Calculated properties

Ni-Al compound NiAl (P2_13)
functional: PBE
calculated density: 5.745 g/cm³
average nearest-neighbor distance ⟨d_NN⟩: 2.416 Å
cell parameter a: 4.627 Å
average of the 7 shortest interatomic distances from the Al site: 2.479 Å
experiment: NiAl (Pm-3m): density 5.86 g/cm³

c-HfO2
functional: revPBE
V/N: 11.1 A^3/atom
experiment: volume 11.15 Å³/atom (diffraction)

WMoGe2Si2 (P4mm), -0.5% uniaxial strain along [110]
functional: PBE
D(E) averaged from about 0.2 eV below to about 0.2 eV above E_F: 0.162 states/eV per atom
E_strained − E_unstrained: 0.461 meV atom⁻¹
uniaxial stress (tension positive): -1.969 GPa

lithium indium chloride LiInCl4, 2D sheet
functional: r2SCAN
E_vac − E_CBM: 4.39 eV

LiNaAs2F12 (R-3m), under 6 GPa pressure
functional: HSE06@PBE
theoretical direct band gap: 7.615 eV

Ge2CdZnO4 (Pm)
functional: LDA
remark: doubtful
directional harmonic mean hole mass ⟨1/m_h*⟩⁻¹: 1.453 m_0

Mo2SSe3 (P3m1)
functional: optB88-vdW
V/N: 20.8 A^3/atom

Y-Au-Tl compound YAu2Tl (Fm-3m), under 1.5 GPa pressure
functional: r2SCAN
D(E) averaged from about 0.2 eV below to about 0.2 eV above E_F: 0.414 states/eV per atom
mean Fermi velocity ⟨v_F⟩: 9.025 10⁵ m/s

Be-Zr compound Be12Zr (I4/mmm)
functional: PET-OMAD-S (machine-learned potential)
remark: without LO-TO splitting
highest phonon wavenumber at q = 0 (without LO–TO splitting): 803 cm-1

In5P4As (R3m)
functional: PET-MAD-S 1.6 (machine-learned potential)
ΔH_f: -0.37 eV per atom

Mn2SeTe (P-6m2)
functional: SevenNet-l3i5 (machine-learned potential)
V/N: 21.5 A^3/atom

Ca3GeS (Imma), -3% uniaxial strain parallel to [010]
functional: r2SCAN
E_strained − E_unstrained: 4.026 meV atom⁻¹
uniaxial stress (tension positive): -1.568 GPa